Simulation summary

Crystal & Space group & Case & Theory & Remark & Average volume per atom [Å^3/atom] & measured \\
\hline
sodium uranate(V) (NaUO$_3$) & Pm-3m & - & HSE06 & - & 15.4 & NaUO3 (Pnma): volume = 14.14 Å³/atom (diffraction) \\
diniobium carbide (Nb$_2$C) & P-3m1 & - & PET-MAD-S 1.6 (machine-learned potential) & - & 14.2 & - \\
Ag$_5$Ta & P-62m & - & PBEsol & - & 16.6 & - \\
Co$_2$Fe$_2$MnPd & P4mm & - & rVV10 & - & 12.7 & - \\
C$_{14}$H$_4$S$_{12}$ & P-1 & under 2 GPa & r2SCAN+D3(BJ)-ATM & - & 13.7 & C14H4S12 (P-1) at ambient pressure: volume = 15.67 Å³/atom (292 K, diffraction) \\
Al$_4$Pt$_3$Ru & P4/mmm & - & r2SCAN & - & 14.0 & - \\
trigonal CMn2 & P-3m1, #164 & - & HSE06 & - & 11.1 & - \\
Al$_2$In$_3$PSb$_4$ & C2 & +1.5% (001) biaxial strain & HSE06 & - & 31.0 & - \\
Cd$_2$HgSTe$_4$Zn$_2$ & P1 & P1 ordering, 56% unlike pairs & r2SCAN & - & 30.2 & - \\
LaN$_2$ & Fm-3m & - & HSEsol & - & 15.8 & - \\
Sc3SiSe2 & C2/c & - & r2SCAN & - & 20.6 & - \\
MgMn2C & R3m & - & WC & - & 12.1 & - \\
AlGa$_3$Se$_3$Te & P3m1 & +1% (0001) biaxial strain & HSE06+D3 & - & 27.0 & - \\
Au$_4$MgTi & Cmmm & - & HSE06 & - & 17.0 & - \\
AgCoLa$_2$ & P2$_1$/m & -1.5% uniaxial strain parallel to [010] & PET-OMat-S (machine-learned potential) & doubtful: it relaxed to a cell whose proportions differ from the given one's by over 8% & 25.8 & - \\
Fe$_2$GaPd$_8$ & C2/m & - & PET-OMat-S (machine-learned potential) & - & 14.3 & - \\
HfOZr$_2$ & C2 & under 12 GPa & r2SCAN & - & 16.4 & - \\
CdPd$_2$Pt$_5$ & I4/mmm & - & MACE-MPA-0 (machine-learned potential) & - & 15.9 & - \\
Ag$_8$Ta & I4/mmm & -1.6% (001) biaxial strain & PET-OMat-S (machine-learned potential) & - & 17.7 & - \\
CoV & Pm-3m & - & r2SCAN & - & 12.1 & - \\
Al$_3$LuO$_9$Sc$_2$ & P3m1 & - & MACE-MPA-0 (machine-learned potential) & - & 12.2 & - \\
Al$_4$Co$_{10}$NiPt & Imm2 & - & SevenNet-0 (machine-learned potential) & - & 11.6 & - \\
CuIn$_2$Sb & Amm2 & - & PET-OMat-S (machine-learned potential) & - & 26.5 & - \\
B$_2$GaP$_2$Sb & P3m1 & - & PET-OMAD-S (machine-learned potential) & - & 16.3 & - \\
Ga$_2$N$_5$Sc$_2$Y & R3m & - & PBEsol & - & 11.1 & - \\
Cu2CdSnO4 & Imm2 & - & r2SCAN & not the ground state & 15.8 & - \\
kagome iron germanide & - & +3% uniaxial strain parallel to [0001] & r2SCAN & - & 15.1 & unstrained FeGe (P213): volume = 12.89 Å³/atom (diffraction) \\
Cu2GaAlSe4 & Aem2 & +2.4% biaxial strain in the (001) plane & SG4 & - & 21.8 & - \\
Mo$_2$Zr Laves phase & - & - & LAK & - & 19.1 & volume = 17.92 Å³/atom (diffraction) \\
C16H10ZnN4O2 & P-1 & +2.4% uniaxial strain along [100] & SevenNet-l3i5+D3(BJ) (machine-learned potential) & - & 9.4 & - \\
Sr2CrNbO6 & C2/m & no spin & PBEsol & - & 11.8 & - \\
Cr$_2$Ta$_3$W$_3$ & Immm & - & r2SCAN & - & 15.6 & - \\